Simulation summary

orthorhombic Zn₃SO₂ [Cmc2₁]
functional: GGA-PBEsol
formation energy: -1.23 eV per atom

trigonal SrAl₂NbO₆ (strontium aluminum niobium oxide) [P3̄m1]
functional: GGA-PBE
formation energy: -2.61 eV per atom

cubic SmS (samarium sulfide) [Fm3̄m], -2% uniaxial strain along [110]
functional: WC
magnetic moment: 2.92 μB per atom

CaPbNb2O6 [Amm2], -4.5% uniaxial strain along [100]
functional: GGA-PBEsol
lattice constant a: 3.856 Å
lattice constant b: 8.045 Å
lattice constant c: 8.054 Å
density: 7.033 g/cm³
mean distance to the nearest neighbour: 2.097 Å
shortest distance from Ca to its first shell of neighbours: 2.524 Å

rhombohedral ordered Cd₀.₄Zn₀.₆O [R3m], -1.5% biaxial strain in the (10-10) plane
functional: CHGNet 0.3.0+D3(BJ) (machine-learned potential)
volume: 13.7 Å³ per atom

trigonal ordered In₀.₂₅Ga₀.₇₅Se₀.₇₅S₀.₂₅ [P3m1]
functional: PET-MAD-S 1.6+D3(BJ) (machine-learned potential)
bulk modulus: 34 GPa

CuIn5S4Se4 [Cmm2]
functional: PET-OMat-S+D3(BJ) (machine-learned potential)
shear modulus (Hill average): 17.99 GPa
Young's modulus (Hill average): 46.13 GPa
Poisson's ratio (Hill average): 0.282
longitudinal speed of sound in a polycrystal: 3.452 km/s
transverse speed of sound in a polycrystal: 1.902 km/s
elastic Debye temperature: 213.6 K

tetragonal BaPbTi₂O₆ (barium lead titanium oxide) [P4/mmm], on the lattice of BaPbHf2O6
functional: GGA-PBEsol
computed smallest direct gap: 1.662 eV

cubic LaAlO₃ [Pm3̄m], +2.4% biaxial strain in the (001) plane
functional: GGA-PBE
electron effective mass: 0.55 electron masses

rhombohedral ordered In₀.₂₅Ga₀.₂₅Al₀.₅P [R3m], -1% biaxial strain in the (0001) plane
functional: GGA-PBEsol
remark: without LO-TO splitting
highest zone-center phonon: 461 cm⁻¹

hexagonal PbZnTe₂ (lead zinc telluride) [P6̄m2]
functional: PBE+D3(BJ)
volume: 36.1 Å³ per atom

monoclinic PdNi₃Si₄ (palladium nickel silicide) [Pm]
functional: PET-OMat-S (machine-learned potential)
remark: without LO-TO splitting
highest zone-center phonon: 405 cm⁻¹

α-Zr [P63/mmc]
functional: DFT-LDA
volume: 21.7 Å³ per atom
experiment: volume 23.28 Å³/atom (diffraction)

monoclinic Al₃V₃N₈ (aluminum vanadium nitride) [Pm]
functional: GGA-PBEsol
remark: doubtful
electron effective mass: 1.57 electron masses

ScSbSeTe₂, freestanding sheet
functional: WC
remark: doubtful
ionization energy: 5.79 eV

orthorhombic Na₂FeSnO₄ (sodium iron tin oxide) [Pmn2₁]
functional: r²SCAN
largest spin moment on one atom: 3.660 μB